DFT results

- titanium(IV) oxide (TiO₂) in P3₁21, #152: GFN1-xTB (tight binding) volume per atom 17.0 Å3/atom; vs experiment: TiO2 (P42/mnm): volume = 10.40 Å³/atom (diffraction)